DFT results

[GGA-PBEsol] Co4Fe3Ni (P-4m2, no. 115), at 12 GPa: V/N = 10.2 A^3/atom
[r²SCAN] Al2As3In4Sb3 (P-4m2, no. 115): V/N = 29.8 A^3/atom
[PET-MAD-S 1.6+D3(BJ) (machine-learned potential)] MgSSeZn (Pm, no. 6), +0.8% (001) biaxial strain: V/N = 22.5 A^3/atom
[GGA-PBEsol] In2Al5P5Sb2 (R3m), -3% uniaxial strain along [11-20]: V/N = 23.9 A^3/atom
[r²SCAN] Fe3MnNiPd3 (Pmm2, no. 25): V/N = 13.4 A^3/atom
[GGA-PBEsol] La2PdRh2Sn3 (Amm2, no. 38), +1% (001) biaxial strain: V/N = 23.0 A^3/atom
[r²SCAN] Cd3HgS3Se (Amm2, no. 38): V/N = 26.5 A^3/atom
[HSE06] wurtzstannite CdCu2GeS4, +1% (010) biaxial strain: V/N = 20.3 A^3/atom [experiment: unstrained CdCu2GeS4 (Pmn21): volume 19.85 Å³/atom (diffraction)]
[r²SCAN] Nb2MoCrN4 (P-6m2): V/N = 9.9 A^3/atom
[GGA-PBEsol] Cu3Ta (Fm-3m, no. 225): V/N = 13.0 A^3/atom
[CHGNet 0.3.0 (machine-learned potential)] Cs3Rb2CuBiSb (R3m), at 6 GPa: V/N = 32.6 A^3/atom
[r²SCAN] Ag2Cs2MgS4Zn (C222, no. 21): V/N = 27.0 A^3/atom
[PET-OMat-S (machine-learned potential)] Co2B (I4/mcm), +2.4% biaxial strain in the (001) plane: V/N = 8.9 A^3/atom [experiment: unstrained Co2B (I4/mcm): volume 8.85 Å³/atom (diffraction)]
[MEAM (force field)] Pt3Ti2 (Cmcm, no. 63), +1.6% axial strain in the [001] direction: V/N = 15.7 A^3/atom
[GGA-PBEsol] Mn4Ni5 (I4/mmm, no. 139), +3% (001) biaxial strain (remark: not the ground state): V/N = 11.4 A^3/atom
[PET-OMat-S+D3(BJ) (machine-learned potential)] C2Cl4N3P (Cmcm, no. 63), +1.5% (010) biaxial strain: V/N = 20.0 A^3/atom